DFT results

With rigid-ion Morse (force field), we obtain for titanium orthosilicate (space group No. 109) (biaxial ε_∥ = +0.75%, (100) plane) a volume of 9.5 Å³ per atom.

Calculations on PbSnSTe (space group P4/mmm) with GGA-PBE yield a volume of 30.7 Å³ per atom.

Calculations on Ag2ZnSiS4 (space group P-3m1) with PBE+D3(BJ) yield a volume of 18.8 Å³ per atom.

With GGA-PBEsol, we obtain for NaInClI (space group No. 123) a volume of 33.0 Å³ per atom.

With r²SCAN, we obtain for Cs2PbSnBr6 (space group P4/mmm) (P4/mmm order with 67% unlike pairs) a volume of 40.8 Å³ per atom.

With r²SCAN, we obtain for SnGeO₄ (space group No. 65) (-1.5% axial strain in the [010] direction) a volume of 10.6 Å³ per atom.

With rev-vdW-DF2, we obtain for romarchite (tin(II) oxide) a volume of 17.9 Å³ per atom. Experiment gives it a volume of 18.13 Å³/atom (296 K, diffraction).

Calculations on hexagonal disilver oxide (space group No. 164) (-1% axial strain in the [11-20] direction) with PBE+D4 yield a volume of 14.0 Å³ per atom. Measurements on unstrained Ag2O (Pn-3m) find a volume of 17.50 Å³/atom (diffraction).